First-principles data

Crystal & Symmetry & measured & Functional & Volume [Å³/atom] \\
\hline
ScNpZrO6 & P42nm & - & r²SCAN & 13.3 \\
PuInMgCl$_6$ & P$\bar{3}$1c & - & r2SCAN+U & 31.0 \\
Ga$_5$AuMg$_6$ & Cmmm & - & r²SCAN & 18.4 \\
ZnRh$_5$Mn$_2$B$_2$ & P4/mbm & - & r²SCAN & 12.4 \\
AmKS$_2$ & R$\bar{3}$m & - & r2SCAN+rVV10 & 26.7 \\
Sn$_4$AuCu$_2$ & R$\bar{3}$m & - & r²SCAN & 21.2 \\
Ag$_2$NiLa$_6$ & P2$_1$/c & - & r²SCAN & 31.9 \\
Pd$_2$LaSr & Amm2 & - & r²SCAN & 26.4 \\
Ca2Ni3RuSi4 & P-4m2 & - & r²SCAN & 15.3 \\
CuBa$_2$Li$_7$N$_4$ & Imm2 & - & r²SCAN & 14.6 \\
Li3Sc3TiSe8 & R-3m & - & r²SCAN & 21.5 \\
half-Heusler AlLiGe & - & volume 17.81 Å³/atom (293 K, diffraction) & r²SCAN & 17.7 \\
GdCl$_3$·6H$_2$O & P2/c & - & r2SCAN+rVV10 & 10.9 \\
YFe2Co9 & P4/mbm & - & r²SCAN & 12.5 \\
ZrLaSb & I4/mmm & - & r2SCAN+rVV10 & 27.9 \\
NiCaSb & Pnma & - & r²SCAN & 20.6 \\
Am2TaVO6 & P21/c & - & r2SCAN+U & 12.7 \\
SnSc$_3$O & Pm$\bar{3}$m & - & r²SCAN & 17.4 \\
Zn$_2$Cu$_7$Sc$_3$ & R$\bar{3}$m & - & r²SCAN & 14.5 \\
V$_4$MnO$_{12}$ & P1 & - & r2SCAN+U & 10.9 \\
V$_4$YGd$_3$O$_{16}$ & C222 & - & r²SCAN & 13.6 \\
Au$_4$MgLa$_2$Si$_3$ & P$\bar{4}$m2 & - & r²SCAN & 20.3 \\
CrPbNaCl$_6$ & P$\bar{3}$1c & - & r2SCAN+U+rVV10 & 25.3 \\
Pt$_3$Cu$_3$Se$_8$ & R$\bar{3}$m & - & r²SCAN & 21.1 \\